crystal, symmetry, case, functional, remark, ω_max(Γ) [cm^-1], experiment
CaCuO2, P4/mmm, +2% biaxial strain in the (100) plane, DFT-PBEsol, without LO-TO splitting, 637, "CaCuO2 (infinite-layer, P4/mmm): highest zone-centre phonon 573 cm⁻¹ (film, 300 K, infrared reflectivity)"
Sr2CuZn, R3m, +2.4% uniaxial strain along [11-20], PET-MAD-S 1.6 (machine-learned potential), without LO-TO splitting, 166, -
Zn4PbSe5, Imm2, -, PET-OMat-S+D3(BJ) (machine-learned potential), without LO-TO splitting, 225, -
NbTi3Si4, Pm, -, DFT-PBEsol, without LO-TO splitting, 464, -
Sn3CoFe2, Cmmm, -, DFT-PBEsol, without LO-TO splitting, 273, -
WVP2, Pmc2_1, -, DFT-PBEsol, without LO-TO splitting, 433, -
corundum-type vanadium sesquioxide, -, +2.4% uniaxial strain along [0001], DFT (r2SCAN), without LO-TO splitting, 555, -
Cd2BeSe3, Cc, -, PET-OMat-S (machine-learned potential), without LO-TO splitting, 451, -
ScYAsTe, R3m, -, DFT-PBEsol, without LO-TO splitting, 247, -
MoKCs2BrF5, I4mm, "+3% biaxial strain in the (001) plane, other dimensions held", CHGNet 0.3.0+D3(BJ) (machine-learned potential), without LO-TO splitting, 480, -
hcp Al, P63/mmc, -1.6% uniaxial strain along [0001], EAM (force field), without LO-TO splitting, 301, -
MgZn5S2Se4, Cm, -1% uniaxial strain along [001], DFT-PBEsol, without LO-TO splitting, 350, -